Simulation summary

With MS2, we obtain for B1 ClTl a volume of 33 Å³/atom. In the lab, ClTl (Pm-3m) shows a volume of 29.68 Å³/atom (diffraction).